Within PBEsol, Co3Ge in P-6m2, no. 187 is found to have a bulk modulus of 192 GPa.
Sr2PtO3 in Ama2, no. 40 was studied in r²SCAN+rVV10, where its volume equals 15.9 Å³/atom.
Within r2SCAN, Pd5As in C2/m, no. 12 is found to have a magnetic moment of 0.00 μB/atom.
Ba5Pt2Ga2O5 in P4/mmm, no. 123 was studied in r2SCAN, where its formation energy equals -2.14 eV/atom.
Within r2SCAN, FeB2 in P63/mmc is found to have a shear modulus of 190 GPa and a Young's modulus of 460 GPa.
AgZn2AlSe3S in Cm, no. 8 was studied in r²SCAN+rVV10, where its magnetic moment equals 0.00 μB/atom.
Mg4CdO5 in C2/m, no. 12 was studied in HSE06, where its complexity factor of the electrons in HSE06 equals 1, its electron mass in HSE06, in the lightest direction equals 0.34 mₑ, its electron mass in HSE06, in the heaviest direction equals 0.36 mₑ, its assured complexity factor of the electrons in HSE06 equals 1, its assured density-of-states mass of the electrons in HSE06 equals 0.34 mₑ and its least vertical distance from the electrons' band to the next, near its edge, in HSE06, up to 5 eV equals 4.12 eV.
Sr3Al10Si2 in C2/m, no. 12 was studied in r2SCAN, where its surface energy of the lowest termination of the easiest face equals 0.72 J/m².
KSr2HfTi2ON5 in P4/nmm, no. 129 was studied in r2SCAN, where its bulk modulus equals 109 GPa.
Within r2SCAN, the (0001) face of LiMgSiS in R-3m, no. 166 is found to have an ionization potential of 1.50 eV.
Within r2SCAN, chalcopyrite LiGaTe2 in I-42d, no. 122 is found to have an electronic permittivity by r2SCAN of 6.66.
BaAcAgTe3 in Pnma, no. 62 was studied in an optimally tuned hybrid with spin-orbit coupling, where its theoretical band gap equals 1.99 eV.
Within PBEsol, CaNi4B in P6/mmm, no. 191 is found to have a density of 6.57 g/cm³ and a states at Fermi level of 0.50 per eV per atom.
WO3 in Imm2 was studied in r2SCAN, where its magnetic moment equals 0.00 μB/atom.
AgGeH2SI3 in Cc, no. 9 was studied in HSE06, where its theoretical least direct gap equals 2.30 eV, its density equals 3.80 g/cm³ and its energy above competing phases equals 15 meV/atom.
Gd2MgZrO6 in P21/c was studied in r²SCANh, where its theoretical least direct gap equals 6.01 eV, its density equals 7.04 g/cm³ and its energy above competing phases equals 31 meV/atom.
Ba5Sr7Sc2In2Ir4O24 in P2 was studied in HSE06, where its theoretical band gap equals 3.08 eV.
Within PBEsol, Hf4TaC5 in R-3m, no. 166 is found to have a density of 13.29 g/cm³, an energy above competing phases of 12 meV/atom and a states at Fermi level of 0.22 per eV per atom.
Within r2SCAN, V6WRu in P4/mmm, no. 123 is found to have a volume of 13.5 Å³/atom.
Within HSE06, Ca2TiSnO6 in P21/c, no. 14 is found to have a theoretical least direct gap of 4.96 eV and a theoretical band gap with spin-orbit coupling of 4.84 eV.
Within r2SCAN, Ag3AsO4 in I-42m is found to have a density of 6.24 g/cm³, an energy above competing phases of 43 meV/atom and a cohesive energy of 3.57 eV/atom. In the lab, Ag3AsO4 (P-43n) shows a density of 6.657 g/cm³.
Within HSE06, LiAgCdSiO4 in I-4, no. 82 is found to have a theoretical least direct gap of 3.20 eV.
Cu3WAsSe3 in Cmc21, no. 36 (no spin) was studied in r2SCAN, where its formation energy equals -0.29 eV/atom.
MnAsO4 in P21/c, no. 14 was studied in r2SCAN, where its volume equals 12.0 Å³/atom. Experiment gives it a volume of 11.89 Å³/atom (293 K, diffraction).
Within r2SCAN, Ni2IrPt in P4/mmm, no. 123 is found to have a bulk modulus of 255 GPa.
Within HSE06, Ag3In2(PO4)3 in Ia-3d, no. 230 is found to have a magnetic moment of 0.00 μB/atom.
Within r2SCAN, LiBaMgInSe4 in I-4, no. 82 is found to have a formation energy of -1.46 eV/atom.
Within r2SCAN, the (10-10) face of Hf7SnO in P3m1, no. 156 is found to have a surface energy of 1.78 J/m2.
Within r2SCAN, Ir3In3Ge4 in Im-3m is found to have a theoretical band gap of 0.00 eV.
rock-salt YAs in Fm-3m, no. 225 was studied in r2SCAN, where its magnetic moment equals 0.00 μB/atom.
Within RPBE, Li2In in P6/mmm (compare: structure) is found to have a volume in RPBE of 19.53 Å³ per atom and a formation energy in RPBE of -0.253 eV per atom.
HgSiI2 in Pmma was studied in HSE06+D3, where its theoretical band gap equals 1.81 eV.